Computed values

## Sc$_6$ZrAs$_3$ (P6$_3$mc)
DFT-r2SCAN results
calculated density: 4.62 g/cm^3
energy relative to competing phases: 4 meV per atom
E$_{coh}$: 4.84 eV per atom
density of states at the Fermi energy: 0.57 per eV per atom

## Ag$_2$HgSe$_2$ (P$\bar{3}$m1)
r2SCAN+rVV10 results
magnetization M: 0.0 μB per atom

## CsCrF$_5$ (Pnma)
r2SCAN+rVV10 results
average volume per atom: 16 Å3/atom

## Mg$_4$V$_5$O$_9$ (C2/m)
r2SCAN+U results
average volume per atom: 10 Å3/atom

## MoSeS (R$\bar{3}$m)
r2SCAN+D4 results
formation enthalpy: -0.9 eV per atom

## Li2PbGeO4 (I-42m)
DFT-r2SCAN results
average volume per atom: 12 Å3/atom

## BaHfN$_2$ (P4/nmm), start: r²SCAN
GW (G0W0 from r2SCAN) results
calculated band gap: 2.6 eV
expt.: band gap = 2.17 eV (polycrystal, optical absorption edge)

## MgMn2Rh3O8 (R-3m)
DFT-r2SCAN results
calculated density: 6.09 g/cm^3
energy relative to competing phases: 62 meV per atom
E$_{coh}$: 4.94 eV per atom
density of states at the Fermi energy: 0.25 per eV per atom

## TiV2O7 (C2)
DFT-r2SCAN results
energy relative to competing phases: 22 meV per atom

## Cs$_2$NaAl$_3$F$_{12}$ (P4$_3$32)
r2SCAN0 results
average volume per atom: 14 Å3/atom
expt.: Cs2NaAl3F12 (R-3m): volume = 14.44 Å³/atom (diffraction)

## Pd2NdO4 (I4_1/a)
DFT-PBE results
average volume per atom: 13 Å3/atom

## Ca (P6/mmm)
DFT-r2SCAN results
calculated density: 1.52 g/cm^3
E$_{coh}$: 2.03 eV per atom
density of states at the Fermi energy: 1.517 per eV per atom
expt.: Ca (Fm-3m): density = 1.54 g/cm³ (given as relative density), cohesive energy = 1.83 eV per atom

## Sr$_2$SiP$_4$ (I$\bar{4}$2d)
DFT-PBEsol results
average volume per atom: 23 Å3/atom

## TlBiP2S6 (P21)
DFT-r2SCAN results
calculated density: 4.44 g/cm^3
energy relative to competing phases: -18 meV per atom
E$_{coh}$: 3.32 eV per atom

## LaIBr2 (Cmcm)
r2SCAN+rVV10 results
formation enthalpy: -2.1 eV per atom

## palmierite-type Ba$_3$V$_2$O$_8$
DFT-r2SCAN results
magnetization M: 0.0 μB per atom

## NaRuO$_3$ (Pnma)
DFT-r2SCAN results
largest atom-resolved magnetic moment: 1.29 μB
μ_0M_s: 0.00 T
energy gain of the FM state over the most stable alternative spin configuration: -152 meV per magnetic atom

## Ag$_2$V$_2$O$_7$ (C2/m)
DFT-r2SCAN results
average volume per atom: 15 Å3/atom

## NaLaS$_2$ (P$\bar{3}$m1)
GW (G0W0 from r2SCAN) results
calculated band gap: 4.0 eV

## Te$_2$Se (P1)
DFT-HSE06 results
calculated E$_g$^dir: 0.33 eV

## Cs$_3$Ac$_2$Cl$_9$ (P321)
DFT-PBE results
formation enthalpy: -2.3 eV per atom

## La7Rh3 (P63mc)
DFT-r2SCAN results
magnetization M: 0.0 μB per atom

## BaLaPt$_7$ (R$\bar{3}$m)
DFT-r2SCAN results
calculated density: 15.49 g/cm^3
energy relative to competing phases: 25 meV per atom
E$_{coh}$: 5.90 eV per atom
density of states at the Fermi energy: 0.51 per eV per atom

## Y2MgF8 (C2/m)
DFT-r2SCAN results
average volume per atom: 13 Å3/atom

## Sr$_2$TlBi$_5$ (I4/mmm)
DFT-r2SCAN results
formation enthalpy: -0.5 eV per atom

## Mn4FeSb5 (C2/m)
DFT-r2SCAN results
magnetization M: 1.7 μB per atom

## LuHfTaB$_6$ (P6/mmm)
DFT-r2SCAN results
average volume per atom: 10 Å3/atom

## Rb$_2$LiInF$_6$ (C2/c), non-spin-polarized
DFT-r2SCAN results
calculated density: 3.47 g/cm^3
E$_{coh}$: 4.04 eV per atom

## Sc$_3$RhO$_6$ (R$\bar{3}$), start: r²SCAN
G0W0 from r2SCAN results
minimum direct G0W0 band gap (r2SCAN starting point): 3.82 eV
E$_g$,dir − E$_g$ (G0W0 on r2SCAN): 0.00 eV

## Cs$_2$SnI$_4$Br$_2$ (Imm2)
r2SCAN+rVV10 results
formation enthalpy: -1.2 eV per atom

## BaCo$_2$Zn$_2$B (P4/mmm)
DFT-r2SCAN results
calculated density: 6.67 g/cm^3
energy relative to competing phases: 181 meV per atom
E$_{coh}$: 3.46 eV per atom
density of states at the Fermi energy: 0.37 per eV per atom

## FeSbO$_4$ (Cm)
PBE+U results
largest atom-resolved magnetic moment: 3.91 μB
μ_0M_s: 0.28 T
energy gain of the FM state over the most stable alternative spin configuration: -96 meV per magnetic atom